Simulation summary

Q: What does r2SCAN meta-GGA give for hexagonal V2Mo4N7 [P63/mcm, hexagonal]?
A: The volume is 9.9 Å³/atom.

Q: What does r2SCAN+U give for monoclinic NaCa7Ni15O20(PO6)(O2)7 [Pm, monoclinic]?
A: The volume is 13.0 Å³/atom.

Q: What does r2SCAN+rVV10 give for orthorhombic Pd2Ag4Sn [Cmmm, orthorhombic]?
A: The volume is 16.7 Å³/atom.

Q: What does r2SCAN+rVV10 give for orthorhombic SnSO4 [Pnma, orthorhombic]?
A: The volume is 13.8 Å³/atom.
Experiment gives SnSO4 (Pnma) a volume of 13.87 Å³/atom (diffraction).

Task: estimate the r2SCAN meta-GGA result for monoclinic MgAl4GeN6 [P21, monoclinic].
Answer: volume 10.8 Å³/atom

Task: estimate the r2SCAN meta-GGA result for trigonal Zr6ON6 [P3m1, trigonal].
Answer: volume 12.1 Å³/atom

Q: What does r2SCAN meta-GGA give for monoclinic Pd3Au7 [C2/m, monoclinic]?
A: The volume is 16.7 Å³/atom.

Q: What does r2SCAN meta-GGA give for monoclinic Zr3GeO7 [C2/c, monoclinic]?
A: The volume is 13.0 Å³/atom.